Calculated properties

formula & space group & system & method & result & experiment \\
\hline
titanium zirconium carbide (Ti$_{3}$ZrC$_{3}$) & Cmcm & using the Ti$_{3}$VC$_{3}$ cell parameters & DFT-HSE06 & density of states within about 0.4 eV of the Fermi energy 0.276 states/eV per atom & - \\
MnFePtNi intermetallic & Pmmm & pressure: 3 GPa & TPSS & density of states within about 0.4 eV of the Fermi energy 0.808 states/eV per atom; max. atomic spin moment m$_{s}$ 3.216 μB & - \\
TaTi4S6Se4 & P3m1 & on the lattice of TaSn4S6Se4 & BEEF-vdW & density of states within about 0.4 eV of the Fermi energy 0.589 states/eV per atom & - \\
ordered Ta$_{0.5}$Nb$_{0.5}$Mo$_{6}$ & R-3 & - & r2SCAN+SOC & density of states within about 0.4 eV of the Fermi energy 0.516 states/eV per atom & - \\
T1-pentamolybdenum trisilicide & - & pressure: 6 GPa & DFT-PBEsol & density of states within about 0.4 eV of the Fermi energy 0.629 states/eV per atom & - \\
neptunium palladium silicide (NpPd$_{2}$Si$_{2}$) & I4/mmm & - & HISS & density of states within about 0.4 eV of the Fermi energy 0.442 states/eV per atom; max. atomic spin moment m$_{s}$ 3.119 μB & - \\
hafnium niobium nitride (Hf$_{3}$NbN$_{4}$) & Fmmm & - & DFT-PBEsol & density of states within about 0.4 eV of the Fermi energy 0.312 states/eV per atom; total-energy difference E − E(ordered Pmmm) -5.486 meV/atom & - \\
zirconium tantalum carbide (Zr$_{3}$TaC$_{2}$) & Pm & - & OFR2 & density of states within about 0.4 eV of the Fermi energy 0.724 states/eV per atom & - \\
TiNbSn2S8 & P2/m & - & r2SCAN+D3(BJ) & density of states within about 0.4 eV of the Fermi energy 0.295 states/eV per atom & - \\
NbW$_{2}$Al intermetallic & I4$_{1}$/amd & - & optB88-vdW & density of states within about 0.4 eV of the Fermi energy 0.855 states/eV per atom & - \\
MoIr & Pnma & -3% uniaxial strain along [001], other dimensions held & DFT-PBEsol & density of states within about 0.4 eV of the Fermi energy 0.736 states/eV per atom; E$_{strain}$ 26.02 meV/atom; uniaxial stress σ (positive in tension) -19.25 GPa & - \\
Co$_{3}$P$_{2}$O$_{8}$ & Cmce & - & DFT-PBEsol & density of states within about 0.4 eV of the Fermi energy 0.500 states/eV per atom; DOS spin polarization near E$_{F}$ -97.36 %; max. atomic spin moment m$_{s}$ 2.591 μB & Co3P2O8 (P21/c): ordered moment 3.49 μB (single crystal, for Co, 4.2 K, single-crystal neutron diffraction) \\